Within PBEsol, fully quasi-harmonic, Mg<sub>4</sub>Ni<sub>6</sub>SiP in R-3m, No. 166 is found to have a fully quasi-harmonic average linear thermal expansivity at 300 K using the PBEsol functional of 13.0 ×10⁻⁶ K⁻¹. PbMgO3 in R3c was studied in GGA-PBEsol, where its fully quasi-harmonic average linear thermal expansivity at 300 K using the PBEsol functional equals 9.3 ×10⁻⁶ K⁻¹ and its magnitude ratio of negative to positive mode contributions to the CTE at 300 K (PBEsol) equals 0.0 %. Th<sub>3</sub>InN in Pm-3m, No. 221 was studied in PBEsol, fully quasi-harmonic, where its fully quasi-harmonic average linear thermal expansivity at 300 K using the PBEsol functional equals 8.8 ×10⁻⁶ K⁻¹. Within GGA-PBEsol, LiGaO2 in I-42d is found to have a fully quasi-harmonic average linear thermal expansivity at 300 K using the PBEsol functional of 10.1 ×10⁻⁶ K⁻¹ and a magnitude ratio of negative to positive mode contributions to the CTE at 300 K (PBEsol) of 6 %. In the lab, LiGaO2 (Pna21) shows a linear thermal expansion coefficient of 21.1 10⁻⁶/K (along b, 293 to 1423 K, high-temperature X-ray powder diffraction). BaPbAu<sub>4</sub>S<sub>4</sub> in C2, No. 5 was studied in PBEsol, fully quasi-harmonic, where its fully quasi-harmonic average linear thermal expansivity at 300 K using the PBEsol functional equals 15.2 ×10⁻⁶ K⁻¹. Within GGA-PBEsol, chalcopyrite CuBS<sub>2</sub> is found to have a fully quasi-harmonic average linear thermal expansivity at 300 K using the PBEsol functional of 7.6 ×10⁻⁶ K⁻¹ and a magnitude ratio of negative to positive mode contributions to the CTE at 300 K (PBEsol) of 0.0 %. Within GGA-PBEsol, KSbB<sub>2</sub>O<sub>6</sub> in Cc, No. 9 is found to have a fully quasi-harmonic average linear thermal expansivity at 300 K using the PBEsol functional of 13.5 ×10⁻⁶ K⁻¹ and a magnitude ratio of negative to positive mode contributions to the CTE at 300 K (PBEsol) of 0.0 %. PaGe3 in Pm-3m was studied in GGA-PBEsol, where its fully quasi-harmonic average linear thermal expansivity at 300 K using the PBEsol functional equals 12.0 ×10⁻⁶ K⁻¹ and its magnitude ratio of negative to positive mode contributions to the CTE at 300 K (PBEsol) equals 0.0 %. Within PBEsol, fully quasi-harmonic, CoAl<sub>3</sub>O<sub>6</sub> in R3, No. 146 is found to have a fully quasi-harmonic average linear thermal expansivity at 300 K using the PBEsol functional of 5.7 ×10⁻⁶ K⁻¹. Within GGA-PBEsol, NaLuO<sub>2</sub> in R-3m, No. 166 is found to have a fully quasi-harmonic average linear thermal expansivity at 300 K using the PBEsol functional of 16.4 ×10⁻⁶ K⁻¹ and a magnitude ratio of negative to positive mode contributions to the CTE at 300 K (PBEsol) of 0.0 %. Rb<sub>3</sub>Lu<sub>3</sub>Te<sub>2</sub>S<sub>4</sub> in P-3m1, No. 164 was studied in PBEsol, fully quasi-harmonic, where its fully quasi-harmonic average linear thermal expansivity at 300 K using the PBEsol functional equals 16.9 ×10⁻⁶ K⁻¹. Within PBEsol, fully quasi-harmonic, Ba2ClF3 in P4/nmm is found to have a fully quasi-harmonic average linear thermal expansivity at 300 K using the PBEsol functional of 24.3 ×10⁻⁶ K⁻¹.